First-principles data

Zr2IBr2Cl3 in Amm2 by DFT-r2SCAN → mean atomic volume 34.1 Å³ per atom
orthorhombic perovskite YInO3 by DD-r2SCANH with spin-orbit coupling → calculated bandgap energy 5.32 eV; vs experimental value: YInO3 (P63cm): band gap = 3.8 eV (powder, diffuse reflectance edge)